DFT results

Within PBEsol, Co4Mn3Fe (Im-3m) is found to have a mean atomic volume of 11 A^3/atom.
In the lab, unstrained BaZnO2 (P3121) shows a volume of 16.84 Å³/atom (diffraction). Within HSE06, BaZnO2 (P3121) (-2% uniaxial strain along [1-100]) is found to have a mean atomic volume of 17 A^3/atom.